Q: What does LDA give for Pt (space group Fm-3m) (+1.5% biaxial strain in the (001) plane)?
A: The density of electronic states g(E) within roughly 0.2 eV on either side of the Fermi level is 1.792 states/eV per atom, the average Fermi velocity is 4.245 10⁵ m/s, the direction-averaged Drude plasma frequency is 8.840 eV, the ħω_p,ab is 8.822 eV, the c-axis Drude plasma frequency is 8.874 eV and the direction-averaged ρλ is 3.490 10⁻¹⁶ Ω m².
In experiments on unstrained Pt (Fm-3m), the plasma energy is 6.6 eV (300 K, infrared Drude fit) and the plasma energy is 5.1 eV. In experiments on unstrained Pt (fcc, Fm-3m), the plasma energy is 5.15 eV (optical).

Task: estimate the SevenNet-l3i5 (machine-learned potential) result for MgGeO2 (space group R-3m).
Answer: formation energy from the elements -1.59 eV atom⁻¹

Task: estimate the revPBE result for LaPd2Ga2 (space group I4/mmm).
Answer: density of electronic states g(E) within roughly 0.2 eV on either side of the Fermi level 0.801 states/eV per atom

Task: estimate the PBEsol result for B2 ScCu (space group Pm-3m).
Answer: dimensionless electron–phonon coupling λel-ph 0.423 and electron MFP at 300 K 4.605 nm

Q: What does PBE+D3(BJ) give for rock-salt lanthanum monosulfide?
A: The density of electronic states g(E) within roughly 0.2 eV on either side of the Fermi level is 0.566 states/eV per atom and the average Fermi velocity is 6.975 10⁵ m/s.

Q: What does rSCAN give for Na4HCl3 (space group Pm-3m) (remark: doubtful: it includes the strain energy of another functional's geometry)?
A: The formation energy from the elements is -1.59 eV atom⁻¹.

Task: estimate the PET-MAD-S 1.6 (machine-learned potential) result for VWC (space group I-4m2).
Answer: softest optical mode frequency at q = 0 (negative if unstable) 122.7 1/cm

Q: What does mBJ give for Zr2N2S (space group P-3m1)?
A: The me* is 0.46 m_0.

Q: What does PBEsol give for NaH (space group Fm-3m)?
A: The volume per atom is 13.7 Å3/atom.
When NaH (Fm-3m) is measured, the volume is 14.53 Å³/atom (diffraction).

Task: estimate the revTPSS result for Si3C (space group P-4m2) (remark: doubtful: it includes the strain energy of another functional's geometry).
Answer: ΔH_mix from the Fd-3m end members Si and C 195.3 meV/atom

Q: What does LDA give for B19 MoPt ((010) biaxial strain, ε = +1.5%)?
A: The volume per atom is 14.9 Å3/atom.

Q: What does PET-OMAD-S (machine-learned potential) give for HfNi2Ga (space group Fm-3m)?
A: The bulk modulus B is 162 GPa.